[HSE06+D3] Ga8TeSe4S3 in P3m1, -0.8% biaxial strain in the (0001) plane: a = 3.702 Å, lattice parameter c = 32.70 Å, ρ_calc = 4.695 g/cc, mean nearest-neighbour distance = 2.419 Å, minimum distance from Te to its nearest neighbors = 2.570 Å, longest Te bond length in the first coordination shell = 2.570 Å
[r²SCAN] ScTiPd6 in P4/mmm, no. 123 (remark: doubtful): electronic DOS in a window of about ±0.2 eV centered on the Fermi energy = 0.503 states/eV per atom
[PET-OMat-S (machine-learned potential)] BaCuPb2 in Cmcm: G_VRH = 19.31 GPa, E_Hill = 49.20 GPa, ν_VRH = 0.274, longitudinal acoustic velocity (polycrystalline average) = 2.722 km/s, aggregate shear-wave velocity V_S = 1.519 km/s, θ_D from the mean sound velocity = 161.1 K
[HSE] C4H4As8 in P2_1/c, no. 14, at 12 GPa (remark: doubtful: the k-points may have missed a band edge, or a crossing of bands): calculated smallest direct gap = 0.278 eV
[GGA-PBEsol] Ru2N in I4_1/amd, no. 141: electronic DOS in a window of about ±0.2 eV centered on the Fermi energy = 1.221 states/eV per atom
[HISS] C3H5Br5NNb in Pna2_1, no. 33: calculated band-gap energy = 3.05 eV
[GGA-PBEsol] MnFe3Ni8 in Fmmm, no. 69: K_0 = 203 GPa
[r²SCAN] Nb5Ni in P4/mmm: mean atomic volume = 16.8 Å3/atom; vs experiment: Nb5Ni (Fd-3m): volume = 16.44 Å³/atom (diffraction)
[PBEsol+D3(BJ)] C10H4Cl5NO2S in P-1: calculated smallest direct gap = 2.151 eV
[HSE] ScPtAg2 in P4/mmm, no. 123: θ_D from the mean sound velocity = 191.4 K
[LDA] MgZnC in P4_222, no. 93: strong optical absorption onset E_onset at 10 μm⁻¹ = 1.920 eV, reflectivity R(λ = 589 nm) = 35.73 %, 589 nm refractive index = 3.865, k (589 nm) = 0.623, 193 nm refractive index = 1.652, k (193 nm) = 2.717
[HSE] D022 VAl3: electronic DOS in a window of about ±0.2 eV centered on the Fermi energy = 0.114 states/eV per atom
[TASK] K4Cu2PSb in Amm2, no. 38: calculated smallest direct gap = 1.857 eV
[r²SCAN] CoS2O7 in P-1, no. 2: net magnetic moment μ = 0.30 Bohr magnetons per atom
[HSE] CrPt2Ag in P4/mmm, no. 123: calculated band-gap energy = 0.00 eV
[PET-OMat-S (machine-learned potential)] CaNiSi2 in R-3m, no. 166: heat of formation = -0.56 eV per atom
[EAM (force field)] Ti5Mo3 in P4/mmm, no. 123, -2.25% uniaxial strain along [001]: mean atomic volume = 16.6 Å3/atom
[HSE] alpha-Ga2O3, +2.4% biaxial strain in the (10-10) plane, other dimensions held: m_e* = 0.24 m0; vs experiment: Ga2O3 (alpha (corundum, rhombohedral), R-3c): electron mass = 0.297 m_e (film, in the basal plane, infrared ellipsometry)
[MS2] CaLaAlS4 in P2_1/m, no. 11 (remark: doubtful: it includes the strain energy of another functional's geometry): heat of formation = -1.90 eV per atom
[HSE] La2Mo4O15 in P2_1/c, no. 14, +1% biaxial strain in the (001) plane: calculated smallest direct gap = 4.744 eV
[LDA] Mg3BN3 in P4/mmm, no. 123, +1.5% biaxial strain in the (100) plane, other dimensions held: strain energy E_s = 4.743 meV atom⁻¹, direction-averaged in-plane stress σ_ip (positive for tension) = 4.897 GPa
[r²SCAN] In2Ga2AsSb3 in R-3m, -2.25% uniaxial strain along [0001]: calculated band-gap energy = 0.00 eV
[rVV10] C28H10F8Se4 in P21/c: K_0 = 16 GPa
[r²SCAN] HfSiO4 in Cmmm, no. 65: mean atomic volume = 10.1 Å3/atom; vs experiment: HfSiO4 (I41/amd): volume = 10.73 Å³/atom (diffraction)